{"compound": "NiAg intermetallic", "space_group": "Pm-3m, no. 221", "system": "(1 1 0) slab, 17.0 Å thick film", "method": "PBE", "magnetic moment [μB per atom]": 0.16}
{"compound": "barium ruthenium tin oxide (Ba2RuSnO6)", "space_group": "Fm-3m, no. 225", "method": "LDA", "magnetic moment [μB per atom]": 0.20}
{"compound": "Fe2CoPd intermetallic", "space_group": "P4/mmm, no. 123", "system": "(1 1 0) slab, 7.8 Å thick film", "method": "r²SCAN", "magnetic moment [μB per atom]": 2.08}
{"compound": "Heusler TiCo2Sn", "space_group": "Fm-3m", "method": "r²SCAN", "magnetic moment [μB per atom]": 0.50, "measured": "saturation moment per atom 0.4925 μB (L2_1 Heusler, 5 K, SQUID magnetometry)"}
{"compound": "PdNi intermetallic", "space_group": "R-3m, no. 166", "system": "(11-20) slab, 8.1 Å thick film", "method": "PBEsol", "magnetic moment [μB per atom]": 0.54}
{"compound": "Fe2CoNi intermetallic", "space_group": "P4/mmm, no. 123", "system": "(1 1 0) slab, 3.4 Å thick film", "method": "vdW-DF-C09", "magnetic moment [μB per atom]": 1.96}
{"compound": "GaFe3O6", "space_group": "R3", "method": "PBE+U", "magnetic moment [μB per atom]": 1.50}
{"compound": "MnO", "system": "(110) film, about 9 Å thick, with Cd for the outermost Mn", "method": "PBE", "magnetic moment [μB per atom]": 1.43}
{"compound": "CoAg intermetallic", "space_group": "P-6m2, no. 187", "system": "(11-20) slab, 6.6 Å thick film", "method": "optB88-vdW", "magnetic moment [μB per atom]": 0.81}
{"compound": "(11-20)-oriented O3-type sodium chromium disulfide surface", "space_group": "R-3m, no. 166", "system": "5.3 Å thick film", "method": "r²SCAN", "magnetic moment [μB per atom]": 0.58}
{"compound": "manganese cobalt fluoride (MnCoF4)", "system": "film with its surfaces parallel to the (100) planes, ~10 Å slab cut parallel to {110} of the tetragonal parent structure, with Cl occupying the outermost F sites", "method": "PBEsol", "magnetic moment [μB per atom]": 1.29}
{"compound": "Fe2PtPd intermetallic", "space_group": "Pmmm, no. 47", "system": "(1 1 0) slab, 4.3 Å thick film", "method": "revPBE", "magnetic moment [μB per atom]": 1.73}
{"compound": "ThMn2Ge2", "space_group": "I4/mmm", "method": "PBEsol", "magnetic moment [μB per atom]": 0.76}
{"compound": "CrAu4", "space_group": "I4/m", "system": "(110) surface, 9.2 Å film", "method": "PBE", "magnetic moment [μB per atom]": 0.80}
{"compound": "molybdenum iron boride (MoFe2B4)", "space_group": "Immm, no. 71", "system": "(0 0 1) slab, 12.5 Å thick film", "method": "LDA", "magnetic moment [μB per atom]": 0.29}
{"compound": "RuFe2", "space_group": "Fmmm", "system": "(100) surface, 5.7 Å film", "method": "PBE", "magnetic moment [μB per atom]": 1.78}